According to rev-vdW-DF2, Al2B2N3As [Pmm2, no. 25] (pressurized to 4 GPa) has a computed smallest direct gap of 0.665 eV.
According to HSE06@PBE, InY2AlN4 [P3m1, no. 156] has a computed smallest direct gap of 2.086 eV.
According to HSE06@PBE, Li8HfO6 [R-3, no. 148] has a computed smallest direct gap of 7.433 eV.
At the GGA-PBEsol level, ordered Cd0.25Zn0.75Te [Cm, no. 8] ((001) biaxial strain, ε_∥ = -2.25%, ε_⊥ = 0) shows a computed smallest direct gap of 1.091 eV.
At the BLYP level, K2TeO3 (potassium tellurite) [P-3, no. 147] ((0001) biaxial strain, ε = -1.5%) shows a computed smallest direct gap of 3.765 eV.
According to r2SCANh, InBN2 [P3m1, no. 156] has a computed smallest direct gap of 1.711 eV.
According to GW (G₀W₀@PBE), GeSi2 [P3m1] (-3% uniaxial strain along [0001], other dimensions held) has a computed smallest direct gap of 1.356 eV.
At the HSE06@PBE level, AuZn3SbO6 [R-3c] shows a computed smallest direct gap of 1.106 eV.
According to GGA-PBE, ordered Mg0.2Cd0.8Te [Imm2, no. 44] has a computed smallest direct gap of 0.879 eV.
According to RPBE, HfTiGe2O8 [Immm, no. 71] has a computed smallest direct gap of 1.408 eV.
At the HSE level, AlBN2 [P-6m2, no. 187] shows a computed smallest direct gap of 3.627 eV.
According to mBJ, ordered Ge0.5Si2.5N4 [Pm, no. 6] ((001) biaxial strain, ε = +2%) has a computed smallest direct gap of 5.356 eV.
At the PBE0@PBE level, Ga4Al2PAs5 [Cm, no. 8] ((100) biaxial strain, ε = -1.5%) shows a computed smallest direct gap of 2.501 eV.
At the GGA-PBEsol level, LiLu4ScS8 [F-43m, no. 216] shows a computed smallest direct gap of 1.858 eV.
At the GW (G₀W₀@PBEsol) level, Sc2GaN3 [I4/mmm, no. 139] shows a computed smallest direct gap of 1.556 eV.
At the revPBE level, PbSiC2 [P3m1] shows a computed smallest direct gap of 0.852 eV.
At the GGA-PBE level, WTeO6 [P21, no. 4] shows a computed smallest direct gap of 1.608 eV.
According to HSE, La2Sc2InGa2N7 [Imm2, no. 44] (lattice parameters set to Y2Sc2InGa2N7 values) has a computed smallest direct gap of 1.276 eV.
According to GW (G₀W₀@PBEsol), AlB3N4 [Pm, no. 6] has a computed smallest direct gap of 4.812 eV.
According to RPBE, Sr4CuCoN4 [C2/m] (-0.5% biaxial strain in the (001) plane) (remark: doubtful: the gap is so narrow that the bands may be crossed or inverted) has a computed smallest direct gap of 0.174 eV.
Experiment gives unstrained ScN (rock-salt, Fm-3m) a smallest direct gap of 2.1 eV. According to GGA-PBEsol, ScN (scandium nitride) [P63mc, no. 186] (lattice parameters set to InN values) has a computed smallest direct gap of 2.853 eV.
According to PBE0, PBr3 (phosphorus tribromide) [P63, no. 173] has a computed smallest direct gap of 4.764 eV.
At the LDA level, Sr3GeS [P3m1, no. 156] ((0001) biaxial strain, ε = +3%) (remark: doubtful: the gap is so narrow that the bands may be crossed or inverted) shows a computed smallest direct gap of 0.554 eV.
Experiment gives GaN (wurtzite, P63mc) at ambient pressure a band gap of 3.5 eV. At the GGA-PBE level, wurtzite gallium nitride (pressurized to 9 GPa) shows a computed smallest direct gap of 2.030 eV.